Computed values

At the r²SCAN level, kyanite (Al2SiO5) [P-1] (+2% biaxial strain in the (001) plane) (remark: doubtful: a label or description may not fit the structure that was computed) shows a mean electron effective mass of 0.41 electron masses.

At the PET-OMAD-S (machine-learned potential) level, Pb6CdSnSe8 [P2/m] (-1.5% uniaxial strain along [100]) shows a volume of 27.2 Å³ per atom.

At the PET-OMat-S+D3(BJ) (machine-learned potential) level, C6H10O3 [P32] (at 8 GPa) shows a volume of 6.4 Å³ per atom. In experiments on C6H10O3 (P32) at ambient pressure, the volume is 8.81 Å³/atom (180 K, diffraction).

At the LDA level, Ti3Ru [Pm-3n] (remark: doubtful: the cell is unstable against strain in DFT) shows an elastic constant C11 of 155.5 GPa, an elastic constant C12 of 188.9 GPa and an elastic constant C44 of -318.7 GPa.

According to SevenNet-l3i5 (machine-learned potential), the calcium magnesium boride Ca3MgB16 [Pm] has a volume of 9.7 Å³ per atom.

According to HSE, the strontium aluminum oxide Sr3Al2O6 [I4/mmm] (-2.4% biaxial strain in the (100) plane) has a calculated band gap of 3.83 eV. Experiment gives unstrained Sr3Al2O6 (Pa-3) a band gap of 6.3 eV.

At the rSCAN level, Co2Al3 [P-3m1] shows a density of states within about 0.2 eV of the Fermi level of 0.759 states/eV per atom.

At the HSE level, the Y-Bi compound YBi [Pm-3m] shows a density of states within about 0.2 eV of the Fermi level of 0.566 states/eV per atom.

According to r²SCAN, Ge7Si2C [R3m] (at 3 GPa) has a density of states within about 0.2 eV of the Fermi level of 0.065 states/eV per atom.

At the PET-OMat-S (machine-learned potential) level, the magnesium iridium indium germanide Mg2Ir4InGe3 [P-4m2] shows an elastic constant C44 of 14.61 GPa and a Poisson's ratio (Hill average) of 0.426.

At the MS-B86bl level, Ti5Ir [C2/m] shows a density of states within about 0.2 eV of the Fermi level of 1.393 states/eV per atom.

According to HSEsol, InGa2AlSb4 [P-42m] has a calculated smallest direct gap of 0.841 eV and a hole mass (harmonic mean over directions) of 0.140 m_e.